We ran r2SCAN+D3(BJ)-ATM on D023 Al₃Zr and found that its density of states within about 0.4 eV of the Fermi level is 0.252 states/eV per atom.
We ran DFT (r2SCAN) on a neutral carbon vacancy in CHf₃N₂ (C2/m) (30-atom supercell) and found that its density of states within about 0.4 eV of the Fermi level is 0.260 states/eV per atom.
We ran DFT-PBE on a neutral copper vacancy in CuFeMn₆ (Pm3̄) (32-atom supercell) (remark: doubtful) and found that its density of states within about 0.4 eV of the Fermi level is 1.486 states/eV per atom.
When FeNi (R3̄m) is calculated with DFT (r2SCAN), the density of states within about 0.4 eV of the Fermi level is 0.891 states/eV per atom, the spin polarisation near the Fermi level is -70.86 % and the largest spin moment on one atom is 2.882 μB. In experiments on FeNi (alloy, Fm-3m), the ordered moment is 2.6 μB (for Fe, neutron diffuse scattering).
When a neutral germanium vacancy (site 3 of 5) in ordered Sn₀.₁₂₅Ge₀.₈₇₅ (Amm2) (32-atom supercell) is calculated with DFT-PBE, the density of states within about 0.4 eV of the Fermi level is 0.185 states/eV per atom.
When Al₂InMgSi₂ (Pmn2₁) is calculated with DFT (LDA), the density of states within about 0.4 eV of the Fermi level is 0.342 states/eV per atom.
We ran SCAN on AlInPSb (R3m) and found that its density of states within about 0.4 eV of the Fermi level is 0.071 states/eV per atom.
When B₄Mo (Immm) is calculated with DFT-PBEsol, the density of states within about 0.4 eV of the Fermi level is 0.099 states/eV per atom.
We ran DFT (r2SCAN) on a neutral Hf vacancy (site 1 of 3) in Hf2CN (C2/m) (24-atom cell) and found that its density of states within about 0.4 eV of the Fermi level is 0.267 states/eV per atom.
When a neutral titanium vacancy (next to 3 C and 3 N) in CN₂Ti₃ (P3̄m1) (24-atom supercell) is calculated with DFT (r2SCAN), the density of states within about 0.4 eV of the Fermi level is 0.236 states/eV per atom.
When Li₆S₈SiW (P4̄2m) is calculated with r2SCAN+D3(BJ) (remark: doubtful: the average over energy may be far from the value at the Fermi level itself, and can even change the other way), the density of states within about 0.4 eV of the Fermi level is 0.360 states/eV per atom.
We ran DFT-PBE on a chlorine substitutional on tellurium (site 3 of 4) in ordered HgS₀.₂Te₀.₈ (R3m) (8.33% Cl doping) (remark: doubtful) and found that its density of states within about 0.4 eV of the Fermi level is 0.110 states/eV per atom.
When ordered ZrS₁.₅Te₀.₅ (P3m1) is calculated with optB88-vdW (remark: doubtful), the density of states within about 0.4 eV of the Fermi level is 0.207 states/eV per atom.
We ran DFT-PBEsol on Hf2NbTa2C5 (Imm2) and found that its density of states within about 0.4 eV of the Fermi level is 0.288 states/eV per atom.
We ran DFT (r2SCAN) on a neutral lanthanum vacancy in Ga₂La (Cmmm) (24-atom supercell at -2.4% (112̄0) epitaxial strain) and found that its density of states within about 0.4 eV of the Fermi level is 0.509 states/eV per atom.
We ran DFT-PBE on nickel on a lattice site in Au (1 in every 27 substituted) and found that its density of states within about 0.4 eV of the Fermi level is 0.339 states/eV per atom.